First-principles data

crystal; space group; measured; method; remark; result
O6 Sc3 V1; Ia-3; -; r²SCAN; -; "density 4.07 g/cm3; energy relative to competing phases 21 meV/atom; cohesive energy Ec 6.91 eV/atom"
Ba1 Pt1 Si1; P2_13; -; r2SCAN+rVV10; -; heat of formation -1.07 eV/atom
rhombohedral BaCeO3; R-3c; volume = 17.32 Å³/atom (diffraction); r2SCAN+rVV10; -; volume 17.0 Å³/atom
Ag3 Li3 Sn2; R3m; -; r²SCAN; -; bulk modulus 60 GPa
pseudowollastonite (CaSiO3); C2/c; -; an estimate of Ce³⁺'s light (r2SCAN+U ΔSCF and a learned potential's force constants, scaled to measurement); -; estimated Eem (Ce³⁺, 5d→4f) 3.42 eV
Cu10 Mg1 Y1(01-18) surface; R3m; -; r²SCAN; -; surface energy γ 1.51 J m⁻²
Y3Co2Ga9; Immm; -; r²SCAN; -; bulk modulus 96 GPa
cubic perovskite KBiO3(100) surface; -; -; r2SCAN+rVV10; -; work function φ 5.24 eV
Na2 Nb1 O12 P3 Zn1; Cc; -; HSE06; -; net magnetic moment μ 0.00 μ_B/atom
TiSCl; Pmmn; -; r2SCAN+rVV10; -; heat of formation -1.77 eV/atom
F2 O12 Sr3 Ta4; R-3m; -; HSE06 (on a learned potential's structures, which DFT didn't relax again where its forces were small, with any size correction from that potential's own relaxations, and in HSE06's lattice); -; HSE06 hybrid-functional diffusion barrier of oxygen vacancies along the easiest route 1.07 eV
Br1 Cl1 Pt1(21-31) surface; R-3m; -; r2SCAN+rVV10; perhaps lowered by a distortion; surface energy γ 0.16 J m⁻²
Cu2 Ga1 Te3(132) surface; Imm2; -; r2SCAN+rVV10; -; surface energy γ 0.56 J m⁻²
As1 Mg1 P1 Si1(110) surface; I2_12_12_1; -; HSE06, as a correction to r2SCAN+rVV10; -; "IP_HSE06 5.68 eV; E_vac − EC (HSE06) 3.83 eV"
Ga2 Mg2 S2 Se3; P-3m1; -; r²SCAN; -; r2SCAN high-frequency relative permittivity 5.84
Sr3As4; Fdd2; -; HSE06; -; theoretical band gap 1.14 eV